cadmium palladium arsenide CdPd5As [P4/mmm] by OFR2 => volume 15.9 Å³ per atom
Li2ZnSnS2Se2 [C2] by DFT (PBEsol) => shear modulus (Hill average) 16.92 GPa, Young's modulus (Hill average) 44.65 GPa, highest zone-centre vibration of the computed cell 389.8 cm⁻¹, Poisson's ratio (Hill average) 0.320, longitudinal speed of sound in a polycrystal 4.039 km/s, transverse speed of sound in a polycrystal 2.080 km/s
Pd [Fm-3m], +1.6% uniaxial strain along [111] by r2SCAN-L => volume 15.4 Å³ per atom [measured: unstrained Pd (Fm-3m): volume 14.71 Å³/atom (diffraction)]
anatase-type TaNO by r2SCAN meta-GGA => volume 13.1 Å³ per atom [measured: TaNO (P21/c): volume 10.76 Å³/atom (diffraction)]
Fe6La3SiGe2 [C2/m] by PET-OMat-S (machine-learned potential) => energy of formation -0.30 eV per atom
h-BN, pressurized to 6 GPa by r2SCAN+rVV10 => change in volume -9.469 %
calcium magnesium selenide CaMgSe2 [C2/m] by MACE-MPA-0 (machine-learned potential) => energy of formation -1.55 eV per atom
aluminum tin telluride AlSnTe3 [P-31m] by DFT-LDA => volume 30.5 Å³ per atom
Zn3Mg3S2Se4 [Cm], +2% axial strain in the [010] direction by DFT (PBEsol) => energy relative to the unstrained cell 1.692 meV/atom, uniaxial stress, positive in tension 1.168 GPa
intermetallic HfRuAl2 [I-4m2] by r2SCAN meta-GGA => theoretical band gap 0.26 eV
pyrite-type SnO2 [Pa-3] by SCAN => theoretical band gap 1.50 eV [measured: SnO2 (rutile, P42/mnm): band gap 3.7 eV (0 K)]
CaIn2O4 [Cmcm] by r2SCAN+D4 => static permittivity 17.7
intermetallic Ti2Nb2VFe [C2/m] by DFT (PBEsol) => density of states within about 0.4 eV of the Fermi level 0.976 states/eV per atom, shear modulus (Hill average) 56.81 GPa, Young's modulus (Hill average) 153.4 GPa, highest zone-centre vibration of the computed cell 366.9 cm⁻¹, energy of mixing from Ti2V3Fe and Ti2Nb3Fe in the R-3m structure 23.60 meV/atom, Poisson's ratio (Hill average) 0.350
La2Ni3Si [P-6m2] by DFT-LDA => volume 18.6 Å³ per atom
InB3As2Sb2 [P-4m2], on the lattice of InB3P2Sb2 by HSE06 hybrid DFT => lowest optical phonon at the zone centre (negative if imaginary) 53.89 cm⁻¹
Nb2Ru [P-3m1], at 4 GPa by MS0 => density of states within about 0.2 eV of the Fermi level 0.416 states/eV per atom
intermetallic ScHf3Ta2 [P-62m] by r2SCAN meta-GGA => energy of formation 0.15 eV per atom
Sr4SbCl5 [Immm], in the Ba4SbCl5 lattice by HSE06 hybrid DFT => theoretical smallest direct gap 2.250 eV
Na2RbCsSeTe [P4mm] by r2SCAN meta-GGA => highest zone-centre vibration of the computed cell 201.4 cm⁻¹, energy of mixing from Rb2Na2SeTe and Cs2Na2SeTe in the P4mm structure 0.944 meV/atom
SrGe2Bi [P4/mmm] by vdW-DF3-opt1 (remark: doubtful) => mean Fermi velocity 5.426 10⁵ m/s
Mg2GeO4 [Cmc21] by MS1 => energy of formation -2.36 eV per atom
In3AgP2Te2 [P-4m2] by DFT (PBEsol) => bulk modulus 54 GPa
GaAl5As6 [Pmm2] by r2SCAN meta-GGA => volume 22.8 Å³ per atom
SnCdAsSb [I212121] by PET-OMAD-S (machine-learned potential) => bulk modulus 45 GPa
TiO2-B, applied [001]–[010] shear of +0.75% by DFT (PBEsol) => lowest optical phonon at the zone centre (negative if imaginary) 120.0 cm⁻¹, mean electronic relative permittivity 6.075, long-wavelength refractive index (mean over directions) 2.465 [measured: unstrained TiO2 (phase not stated): refractive index 2.58; unstrained TiO2 (rutile, P42/mnm): electronic permittivity 7.3 (square of refractive index)]
intermetallic Zr2AgIn [Cmmm] by HSE03 => theoretical band gap 0.00 eV
Ba2SrH3O3Br3 [R3], +2% uniaxial strain along [11-20] by optB88-vdW => energy relative to the unstrained cell 0.959 meV/atom, uniaxial stress, positive in tension 0.727 GPa
cesium zirconium selenide Cs2ZrSe3 [Cmcm] by r2SCAN meta-GGA => energy of formation -1.65 eV per atom
Sc4GeSe2S [P2/m] by DFT (PBEsol) => theoretical band gap 0.00 eV
ScPt2Zn [P4/mmm] by PET-OMAD-S (machine-learned potential) (remark: without LO-TO splitting) => top optical phonon 290 cm⁻¹
KAuI2 [C2/m] by DFT (PBEsol) => theoretical band gap 2.72 eV
PbPtO4 [Cmmm], on the lattice of SnPtO4 by optB86b-vdW => density of states within about 0.2 eV of the Fermi level 0.128 states/eV per atom